First-principles data

Crystal; Space group; System; measured; Method; Calculated E_g [eV]
Cs4F2ICl; P4/m, No. 83; -; -; mBJ; 5.50
(010)-oriented BiSbSTe2 surface; Cm, No. 8; d_slab = 8.4 Å; -; HSE06+D3(BJ); 0.99
ordered W0.5Mo0.5O3; Pm, No. 6; -; -; DFT (LDA); 1.29
(101)-oriented C11b WSi2 surface; -; d_slab = 9.0 Å; WSi2 (hexagonal, P6222): band gap 0.4 eV (film, thermal gap from intrinsic region above 800 K, metastable phase, sheet resistivity vs temperature); DFT (LDA); 0.00
GeO; P4/nmm, No. 129; freestanding sheet, 5L; -; r2SCAN+rVV10; 1.17
GeSe2; I-42d, No. 122; -; GeSe2 (amorphous): optical gap 2.1 eV (298 K); DFT-PBE; 1.60
CdLi; Fd-3m, No. 227; -; -; BLYP; 0.00
brucite (MgH2O2); -; -; -; PBE+D3(BJ); 4.49
GaAl4P3As2; R3m; (11-20) surface, 7.9 Å film; -; WC; 1.13
(010)-oriented Al3BP4 surface; Cm, No. 8; d_slab = 3.7 Å; -; PBE0@PBE; 3.25
Pb2SnSe3; Immm; (100) surface, 4.3 Å film; Pb2SnSe3 (alloy, Fm-3m): band gap 0.1 eV (film, doped, 2 K, infrared Landau-level magneto-spectroscopy); hybrid DFT (HSE06); 1.99
RbCl; Pm-3m; (110) surface, 8.2 Å film; bulk RbCl (rocksalt, Fm-3m): band gap 8.2 eV (80 K, direct, Γ15(3/2)-Γ1 interband threshold, optical absorption); HSE06@PBE; 5.45
ordered SrZr0.5Ti0.5O3; P4/mmm, No. 123; -; -; DFT-PBE; 2.32
Pb5Sn2GeTe2Se6; Cm, No. 8; -; -; hybrid DFT (HSE06); 1.17
Al4W; I4/m, No. 87; -; -; DFT-PBE; 0.00
(110)-oriented 3C-SiC surface; -; H-passivated thin film, t = 7.7 Å; bulk SiC (β (cubic, diamond-type), F-43m): band gap 2.2 eV; HSE06@PBE; 3.03
(11-20)-oriented rhombohedral GeSe surface; -; d_slab = 7.8 Å; bulk GeSe (orthorhombic, Pnma): band gap 1.16 eV; DFT-PBEsol; 0.65
beta-PbO; Pbcm, No. 57; freestanding sheet, 3L; bulk PbO (Pbcm): band gap 2.7 eV (at an unstated temperature); DFT (LDA); 2.19
NaMgF3; Pnma; (001) surface, 10.7 Å film; -; DFT (r2SCAN); 6.86
SnGe2SeTe2; P3m1, No. 156; -; -; PW91; 0.51
ZnMgAsCl; P3m1, No. 156; -; -; hybrid DFT (HSE06); 0.54
ordered GaTe0.5Se0.25S0.25; Pm, No. 6; -; -; HSE06@PBE; 1.03
(110)-oriented zincblende CdS surface; -; d_slab = 8.4 Å; bulk CdS (sphalerite, F-43m): band gap 2.42 eV (298 K); DFT-PBE; 1.66
(11-20)-oriented ordered Sn0.75Si0.25 surface; P3m1, No. 156; H-passivated thin film, t = 6.6 Å; -; DFT-PBEsol; 1.63